| Compound | Space group | System | Method | Remark | Result | experimental value |
|---|---|---|---|---|---|---|
| Hf4Si3Ge | P2/m | - | PET-OMAD-S (machine-learned potential) | - | lowest optical phonon at the zone centre (negative if imaginary) -71.15 cm⁻¹ | - |
| BiInAu3 | P2/m | -3% biaxial strain in the (001) plane, other dimensions held | SevenNet-l3i5 (machine-learned potential) | - | energy relative to the unstrained cell 20.67 meV/atom; mean in-plane stress, positive in tension -5.154 GPa | - |
| vanadium disilicide (VSi2) | I4/mmm | - | PET-OMat-S (machine-learned potential) | - | lowest optical phonon at the zone centre (negative if imaginary) 285.1 cm⁻¹ | - |
| MoWNb2S8 | Pmm2 | - | LDA | doubtful: it includes the strain energy of another functional's geometry | energy of formation -1.1 eV/atom | - |
| 1T-tantalum(IV) selenide | - | - | PBE+D3(BJ) | - | lattice constant a 3.440 Å; lattice constant c 6.148 Å; density 8.931 g/cm³; mean distance to the nearest neighbour 2.596 Å; shortest distance from Ta to its first shell of neighbours 2.596 Å; longest distance from Ta to its first shell of neighbours 2.596 Å | a = 3.475, c = 6.278 Å (powder XRD), density = 8.569 g/cm³ (1T) |
| Sn3Pt4Si3 | P-6m2 | - | PET-MAD-S 1.6 (machine-learned potential) | - | energy of formation -0.4 eV/atom | - |
| rhombohedral elemental antimony | - | +2.25% biaxial strain in the (0001) plane | r2SCAN | without LO-TO splitting | top optical phonon 146 cm-1 | Sb (R-3m): highest zone-centre phonon = 150 cm⁻¹ (at room temperature, by Raman spectroscopy, on crystalline antimony of 99.999% purity) |
| FeNi | Pmmn | -1% biaxial strain in the (001) plane | PBEsol | - | density of states within about 0.2 eV of the Fermi level 0.876 states/eV per atom; mean Fermi velocity 2.834 10⁵ m/s; spin polarisation near the Fermi level -45.76 %; largest spin moment on one atom 2.475 μB; energy relative to the unstrained cell 2.612 meV/atom; mean in-plane stress, positive in tension -3.669 GPa | unstrained Fe0.5Ni0.5 (alloy, Fm-3m): ordered moment = 2.6 μB (for Fe, neutron diffraction and magnetometry) |
| Sn4Mn6TmGe2 | P6/mmm | - | PBE | - | lattice constant a 5.335 Å; lattice constant c 8.693 Å | - |
| rutile germanium(IV) oxide | - | at 16 GPa | PBE | without LO-TO splitting | top optical phonon 871 cm-1 | GeO2 (rutile-type, P42/mnm) at ambient pressure: highest zone-centre phonon = 873 cm⁻¹ (300 K, micro-Raman spectroscopy) |
| 1T-hafnium(IV) sulfide | P-3m1 | +3.38% shear strain between [1-100] and [11-20] | PBE+D3(BJ) | without LO-TO splitting | top optical phonon 334 cm-1 | unstrained HfS2 (P-3m1): highest zone-centre phonon = 338 cm⁻¹ (Raman at room temperature) |
| Au2Pt3Ag | C2 | +1.6% biaxial strain in the (001) plane, other dimensions held | SevenNet-0 (machine-learned potential) | - | energy relative to the unstrained cell 9.466 meV/atom; mean in-plane stress, positive in tension 5.393 GPa | - |
| rocksalt muriate of potash | - | - | PBE | without LO-TO splitting | top optical phonon 125 cm-1 | highest zone-centre phonon = 145.4 cm⁻¹ |
| Ta2CSi | Pmm2 | - | PET-MAD-S 1.6 (machine-learned potential) | - | volume 14 Å³/atom | - |
| TiSiC2 | P3m1 | - | revPBE | doubtful: it includes the strain energy of another functional's geometry | energy of formation -0.2 eV/atom | - |
| antiperovskite Na3OI | - | +1.2% biaxial strain in the (001) plane | PBE | without LO-TO splitting | top optical phonon 310 cm-1 | - |
| SiSn | P-3m1 | - | PBEsol | doubtful | density of states within about 0.2 eV of the Fermi level 0.281 states/eV per atom | - |
| Hf2Se3S | - | 2D form, -0.8% uniaxial strain along a shortest lattice vector | revTPSS | - | computed smallest direct gap 0.553 eV | - |
| manganese selenophosphate (MnPSe3) | R-3 | +4.5% shear strain between [11-20] and [1-100] | LDA | - | computed band gap 0.5 eV | unstrained MnPSe3 (R-3): band gap = 2.5 eV |
| Al6CuAg | P4/mmm | +0.8% biaxial strain in the (001) plane | PBE | - | density of states within about 0.2 eV of the Fermi level 0.357 states/eV per atom | - |
| Mn2Co2N | Cmmm | - | PBE | - | net moment 1.4 μB/atom | - |
| SnCdGe2O7 | C2 | -2.4% biaxial strain in the (001) plane | LDA | - | hole mass (harmonic mean over directions) 2.485 m_e; energy relative to the unstrained cell 6.984 meV/atom; mean in-plane stress, positive in tension -3.816 GPa | - |
| TaNb4N5 | P-6m2 | - | PBE | doubtful | density of states within about 0.2 eV of the Fermi level 0.095 states/eV per atom | - |
| PdPtGeSi | Pmn2_1 | +1% uniaxial strain along [001] | PBEsol | - | volume 15 Å³/atom | - |